Benchmark for Ag2V3S6Te (P-62m)

Volume
- calculated, PET-OMat-S (machine-learned potential): 17.97 Å³/atom
- calculated, PBEsol: 16.94 Å³/atom
- calculated, PET-MAD-S 1.6 (machine-learned potential): 17.85 Å³/atom
- calculated, LDA: 16.52 Å³/atom
- calculated, vdW-DF-cx: 17.45 Å³/atom
- calculated, SevenNet-0 (machine-learned potential): 17.75 Å³/atom
- calculated, r2SCAN: 17.75 Å³/atom
- lab: 17.74 Å³/atom (293 K, diffraction)

Lattice constant c
- calculated, r2SCAN: 8.043 Å
- lab: 8.025 Å (293 K, diffraction)

Lattice constant a
- calculated, r2SCAN: 5.531 Å
- lab: 5.535 Å (293 K, X-ray diffraction)